1. Sr2MnWO6 in P21/c, neutral Sr vacancy, 40-atom cell: PBEsol+U (remark: not the ground state) calculated widest gap near the Fermi level 0.379 eV, calculated gap between filled and empty levels 0.000 eV
2. Cs2IrOCl5 in Cmcm: RS-DDH calculated widest gap near the Fermi level 3.694 eV, calculated gap between filled and empty levels 3.694 eV, largest spin moment on one atom 0.861 μB
3. AlMnSi in I4mm, Ge_Si center, 1 out of 16: PBEsol calculated widest gap near the Fermi level 0.430 eV, calculated gap between filled and empty levels 0.430 eV
4. In8S11Br, isolated sheet: HSE06 calculated widest gap near the Fermi level 2.623 eV, calculated gap between filled and empty levels 0.000 eV
5. copper germanium sulfide in Cmc2_1, In_Ge center, 1 out of 6: HSE06 calculated widest gap near the Fermi level 1.297 eV, calculated gap between filled and empty levels 0.000 eV; vs experiment: undoped Cu2GeS3 (Cc): band gap 1.59 eV (exciton photoluminescence)
6. ScIn7N8 in C2/m, neutral Li interstitial, 32-atom cell: HSE06 calculated widest gap near the Fermi level 1.240 eV, calculated gap between filled and empty levels 0.000 eV
7. In4ScN5 in Cm, Al_In center (site 4 of 4), 1 out of 12: DD-RSH-CAM calculated widest gap near the Fermi level 1.723 eV, calculated gap between filled and empty levels 1.723 eV
8. Zn4STe3 in Amm2: GW (G₀W₀@PBEsol) calculated widest gap near the Fermi level 1.084 eV, calculated gap between filled and empty levels 1.084 eV
9. InPdZrLi in F-43m: HSE12 calculated widest gap near the Fermi level 0.925 eV, calculated gap between filled and empty levels 0.925 eV
10. HgCd2S3 in Cc, Zn_Hg center, 1 out of 6: HISS+SOC calculated widest gap near the Fermi level 2.043 eV, calculated gap between filled and empty levels 2.043 eV
11. In3AlN2P2 in Amm2, neutral N vacancy (next to 4 In), 32-atom cell: HSE06 calculated widest gap near the Fermi level 0.306 eV, calculated gap between filled and empty levels 0.000 eV
12. SnBa5S6 in C2/m, neutral Ar_i center, supercell of 36 atoms: SCAN+rVV10 calculated widest gap near the Fermi level 2.052 eV, calculated gap between filled and empty levels 2.052 eV
13. Ga3In5P4As4 in R3m, Sb_P center (site 3 of 4), 1 out of 12: HSE06 calculated widest gap near the Fermi level 0.633 eV, calculated gap between filled and empty levels 0.633 eV
14. ZnCd3S4 in P3m1, neutral V_S center (site 2 of 8), supercell of 48 atoms: HSE06 calculated widest gap near the Fermi level 2.385 eV, calculated gap between filled and empty levels 2.385 eV
15. SrB2MnO6 in R-3, neutral V_O center, supercell of 40 atoms: evGW0@r2SCAN calculated widest gap near the Fermi level 3.887 eV, calculated gap between filled and empty levels 3.887 eV
16. NaAg2SbBr6 in R3, neutral Cu interstitial, 30-atom cell: HSE06 calculated widest gap near the Fermi level 1.519 eV, calculated gap between filled and empty levels 1.519 eV, net spin moment of the cell 1 μB, largest spin moment on one atom 0.436 μB